Within RPBE, the hexagonal MnNiGa (0001) surface (remark: on (0001), next to Ga, Mn and Ni) is found to have a RPBE dissociative adsorption energy of N2 (adjacent fragments) of 1.48 eV. Within DFT-r2SCAN, the NiPd3 (111) surface (Pm-3m) is found to have a surface energy σ of 1.5 J/m^2. ordered Ba0.2Sr0.8O (R-3m) was studied in r²SCAN+U, where its shear modulus equals 54 GPa and its Young's modulus (Y) equals 134 GPa. Within r²SCAN+rVV10, ordered Zr0.5Ti0.5Te2 (P2/m) is found to have an E_exfol of 22.12 meV/Å². KBi5Nb4O18 (Cm) was studied in r²SCAN+rVV10, where its shear modulus equals 54 GPa and its Young's modulus (Y) equals 127 GPa. Within DFT-r2SCAN, ordered Mg0.5Zn0.5S (P-4m2) is found to have a density of 3.03 g/cm³, a ΔE vs. competing phases of 29 meV atom⁻¹ and an E_coh of 3.56 eV atom⁻¹. Within DFT-r2SCAN, Al8C5N (R-3m) is found to have a density of 2.98 g/cm³, a ΔE vs. competing phases of 207 meV atom⁻¹, an E_coh of 5.32 eV atom⁻¹ and a density of states at the Fermi level of 0.11 per eV per atom. Th(SeO3)(SeO4) (P21/c) was studied in an optimally tuned hybrid (PBE-based), where its tuned short-range exact-exchange admixture equals 28.4 % and its Wannier function spread (tuning orbital) equals 1.95 Å². SrLaInO4 (Pnma) was studied in the study of doping limits (r²SCAN, against HSE06's band edges), where its Fermi-level limit for hole doping, measured upward from the top of the valence band equals 1.51 eV and its n-type doping limit below the CBM equals 1.16 eV. Within DFT-r2SCAN, WIr2 (Cmcm) is found to have a magnetization M of 0.0 Bohr magnetons per atom. Within DFT-r2SCAN, SmCuPb (P63mc) is found to have a density of 10.02 g/cm³ and a density of states at the Fermi level of 0.127 per eV per atom. the Ge5Te6 (010) surface (C2/m) was studied in DFT-r2SCAN, where its work function φ equals 5.0 eV. Na2AgSb (Cmcm) was studied in r²SCAN+rVV10, where its V/N equals 26 Å^3/atom. In experiments on it, the volume is 26.50 Å³/atom (diffraction). Within DFT-r2SCAN, Mg2VN3 (Cmc21) is found to have a formation energy from the elements of -1.2 eV atom⁻¹. cobalt dioxide (I4/m) was studied in DFT-HSE06, where its V/N equals 10 Å^3/atom. As measured, CoO2 (Cm) has a volume of 10.12 Å³/atom (diffraction). rhombohedral samarium oxyfluoride was studied in DFT-HSE06 (remark: 4f levels left out), where its calculated direct band gap equals 6.24 eV and its calculated E_g (with SOC) equals 6.22 eV.